Compound  Space group  System  Theory  Remark  Result  measured
RhTeBr  Pmmn  (001) surface  r²SCAN+rVV10  -  surface energy 0.16 J/m2  -
Sr2CdS2F2  P42/nmc  -  DFT (r2SCAN)  -  bulk modulus 61 GPa  -
VW(310) surface  Pm-3m  -  DFT (r2SCAN)  -  work function 3.93 eV  -
RuTeS  Pca21  -  r²SCAN+rVV10  -  density 7.86 g/cm³; cohesive energy 4.59 eV/atom  -
Tl12Ru12O41  Imm2  -  DFT (r2SCAN)  the magnetic order is undecided  largest atomic moment 1.19 μB; magnetisation 0.06 T; lead of parallel spins over the best other order -39 meV per magnetic atom  -
boron nitride (BN)  Fmm2  -  r²SCAN+rVV10  -  volume 8.9 Å³/atom  BN (F-43m): volume = 5.91 Å³/atom (diffraction)
RbPd2Te2  I4/mmm  (103) surface, slab: large  DFT (r2SCAN)  -  adsorption energy of OH by r2SCAN 0.40 eV; adsorption energy of OOH by r2SCAN 3.66 eV; adsorption energy of OH less that of OOH by r2SCAN -3.27 eV  -
MgIn2N2  R-3m  -  DFT (r2SCAN)  -  calculated band gap 0.58 eV  -
Y2TeO6  P321  -  hybrid DFT (HSE06)  -  calculated least direct gap 5.32 eV  -
LiTaTeO6  P42nm  -  DFT (r2SCAN)  -  density 6.81 g/cm³; energy above competing phases -35 meV/atom; cohesive energy 5.31 eV/atom  -
K24AgBi7Cl48  P-1  -  HSEsol  -  calculated band gap with spin-orbit coupling 1.14 eV; density 2.81 g/cm³; energy above competing phases 14 meV/atom  -
Bi23MoAs7Te24Se(001) surface  Cm  -  r²SCAN+rVV10  -  surface energy 0.33 J/m2  -
Li2La8Si6O25  P3  -  DFT (r2SCAN)  -  volume 13.8 Å³/atom  -
Th2CTe  R-3m  -  DFT (r2SCAN)  -  bulk modulus 105 GPa  -
AgCu2TaSe4  P-42m  -  DFT (r2SCAN)  -  bulk modulus 31 GPa  -
Hg3ZnS4  I-42m  -  DFT (r2SCAN)  -  density 6.83 g/cm³; energy above competing phases 31 meV/atom; cohesive energy 2.21 eV/atom  -